Computed values

Q: What does HSE06 give for Y2TaN3O in Immm, #71 (at p = 5 GPa)?
A: The theoretical min. direct gap is 1.159 eV.

Q: What does HSE06 give for MgSnF6 in P312?
A: The theoretical min. direct gap is 7.601 eV, the modulus of rigidity (Hill average) is 35.69 GPa, the isotropic Young's modulus in the Voigt–Reuss–Hill (VRH) scheme is 86.03 GPa, the single-crystal elastic constant C11 is 76.36 GPa, the single-crystal elastic constant C12 is 24.95 GPa and the single-crystal elastic constant C13 is 32.83 GPa.

Q: What does rev-vdW-DF2 give for TaSn2Pt2Te10 in C2/m, #12?
A: The electronic density of states near the Fermi level (within about 0.4 eV) is 0.517 states/eV per atom.

Task: estimate the HSE06 result for Mo3B4 in Immm, #71.
Answer: bulk modulus B0 336 GPa

Task: estimate the HSE06+D3 result for CO2 in P42/mnm (at 1 GPa).
Answer: unit cell dimension c 4.690 angstrom, ρ_calc 1.777 g/cm^3, avg. NN distance rNN 1.161 angstrom, smallest first-neighbour distance of carbon 1.161 angstrom and distance from carbon to the furthest atom in its first coordination sphere 1.161 angstrom
As measured, CO2 (solid, Pa-3) at ambient pressure has a density of 1530 kg/m³, or 1.53 g/cm³ (194 K).

Task: estimate the rMS-RPBEl result for FeCoNi4Zn2C2 in I4/mmm, #139.
Answer: V/N 10.4 Å3/atom

Task: estimate the PBEsol result for PaRu2In in Fm-3m, #225.
Answer: V/N 18.0 Å3/atom

Q: What does r2SCAN give for Nb4Ga3 in P6/mmm, #191 (+0.5% [1-100] uniaxial strain)?
A: The electronic density of states near the Fermi level (within about 0.2 eV) is 0.758 states/eV per atom, the strain energy per atom is 0.229 meV/atom and the longitudinal stress in uniaxial tension (+) or compression (−) is 0.931 GPa.

Q: What does PBEsol give for YSi3 in I4/mmm, #139?
A: The electronic density of states near the Fermi level (within about 0.4 eV) is 0.374 states/eV per atom, the modulus of rigidity (Hill average) is 56.38 GPa, the isotropic Young's modulus in the Voigt–Reuss–Hill (VRH) scheme is 141.9 GPa, the single-crystal elastic constant C11 is 164.1 GPa, the single-crystal elastic constant C12 is 61.13 GPa and the single-crystal elastic constant C13 is 62.61 GPa.

Task: estimate the PBEsol result for GaAl3P4 in Pmm2, #25 (biaxially strained by -0.75% in the (100) plane).
Answer: distance from gallium to the furthest atom in its first coordination sphere 2.358 angstrom and strain along the (100) plane normal 0.496 %

Task: estimate the WC result for zinc blende BeTe.
Answer: electron band mass 0.35 m_e

Task: estimate the OFR2 result for Co3Ni in P6_3/mmc, #194.
Answer: total magnetic moment per atom 1.40 μB/atom

Q: What does EAM (force field) give for AuAg8 in I4/mmm, #139 ((001) plane strained biaxially by +1.5%, remaining dimensions unchanged)?
A: The strain energy per atom is 4.946 meV/atom and the mean in-plane stress σ∥ (positive = tensile) is 2.969 GPa.

Task: estimate the PET-MAD-S 1.6 (machine-learned potential) result for Bi2YS4I in C2/m, #12 (remark: doubtful: it relaxed to a cell whose proportions differ from the given one's by over 8%).
Answer: softest optical mode frequency at q = 0 (negative if unstable) 36.15 cm^-1

Q: What does BEEF-vdW give for WNbPt2 in Cmmm, #65?
A: The softest optical mode frequency at q = 0 (negative if unstable) is 74.74 cm^-1.

Q: What does PBEsol give for Mg3HgS4 in P-43m, #215?
A: The modulus of rigidity (Hill average) is 17.24 GPa, the isotropic Young's modulus in the Voigt–Reuss–Hill (VRH) scheme is 47.09 GPa, the single-crystal elastic constant C11 is 70.91 GPa, the single-crystal elastic constant C12 is 52.16 GPa and the single-crystal elastic constant C44 is 25.91 GPa.

Q: What does r2SCAN give for TiNb2WC4 in R3m, #160?
A: The ρ_calc is 9.001 g/cm^3, the avg. NN distance rNN is 2.196 angstrom, the unit-cell edge length a is 3.119 angstrom, the unit cell dimension c is 30.59 angstrom and the average distance from the Ti site to its 6 nearest neighbors is 2.187 angstrom.

Task: estimate the r2SCAN result for Ba2Pd4Sn3Bi in P-4m2.
Answer: ΔEf -0.73 eV per atom

Task: estimate the HSE06+D3(BJ) result for RuO4 in C2/c, #15 (+0.75% [100] uniaxial strain).
Answer: theoretical min. direct gap 3.574 eV and 50th-percentile optical transition energy 6.327 eV

Task: estimate the TPSSh result for Li2ZnGeS4 in C2, #5.
Answer: theoretical band gap Eg 3.65 eV
Experimentally, Li2ZnGeS4 (α, orthorhombic) has a band gap of 4.07 eV.

Q: What does PET-OMAD-S (machine-learned potential) give for Hf2Si3Ge in Amm2, #38?
A: The V/N is 16.3 Å3/atom.

Q: What does r2SCAN give for cubic CsPbCl3 in Pm-3m, #221 (+1% [110] uniaxial strain)?
A: The V/N is 36.6 Å3/atom.
When unstrained CsPbCl3 (Pm-3m) is measured, the volume is 35.22 Å³/atom (diffraction).

Task: estimate the PBEsol result for ZrVCu2Ga4 in P4mm, #99 (+1.5% [100] uniaxial strain).
Answer: electronic density of states near the Fermi level (within about 0.2 eV) 0.537 states/eV per atom, strain energy per atom 1.570 meV/atom and longitudinal stress in uniaxial tension (+) or compression (−) 2.248 GPa

Q: What does rVV10 give for Mn2MoSeTe5 in Cm (remark: doubtful)?
A: The total magnetic moment per atom is 0.23 μB/atom.